Calculated properties

HfTi2N3 (space group I4/mmm) | DFT-PBE | length of lattice vector a 3.090 Å | cell parameter along the c axis 13.12 Å
epsilon-InSe (space group P-6m2) | PBE+D3(BJ) | length of lattice vector a 4.038 Å | cell parameter along the c axis 16.61 Å; vs experiment: a = 4.005, c = 16.64 Å (X-ray diffraction)
rhombohedral GeSb2Te4 (GST124) (space group R3m) | rev-vdW-DF2 | length of lattice vector a 4.281 Å | cell parameter along the c axis 41.26 Å | theoretical density 6.286 g/cc | average nearest-neighbor distance 2.992 Å | average spacing between neighboring layers 13.75 Å; vs experiment: GeSb2Te4 (stable, layered, R-3m): density 6.467 g/cm³ (calculated from lattice parameters)
In3GaN3As (space group Cm), under +1% of biaxial strain in the (11-20) plane (on the ordered crystal's own axes) | DFT-PBEsol | length of lattice vector a 6.245 Å | unit cell dimension b 3.526 Å | cell parameter along the c axis 12.43 Å
rhombohedral Al4GaP5 (space group R3m) | DFT-PBEsol | length of lattice vector a 3.865 Å | cell parameter along the c axis 47.31 Å | theoretical density 2.707 g/cc | average nearest-neighbor distance 2.365 Å | minimum distance between any two atoms 2.359 Å
BSb (boron antimonide), two-dimensional structure | DFT-PBEsol | length of lattice vector a 3.712 Å | vertical distance between the top and bottom atoms 0.000 Å
wurtzite InN (space group P63mc), C substituting for N, 1 in 18 | DFT-r2SCAN | length of lattice vector a 3.551 Å | cell parameter along the c axis 5.755 Å | average bond length at the dopant site (4 nearest neighbors) 2.172 Å | relative variation of the volume per atom 0.473 %
orthorhombic WRuO5 (space group Amm2), N-on-O substitution (N_O) (next to 2 W), (100) biaxial strain ε∥ = +0.75% (ordered-cell indexing), 20% N | DFT-PBEsol | length of lattice vector a 3.730 Å | unit cell dimension b 3.933 Å | cell parameter along the c axis 12.37 Å | average bond length at the dopant site (2 nearest neighbors) 1.883 Å | relative variation of the volume per atom 0.152 %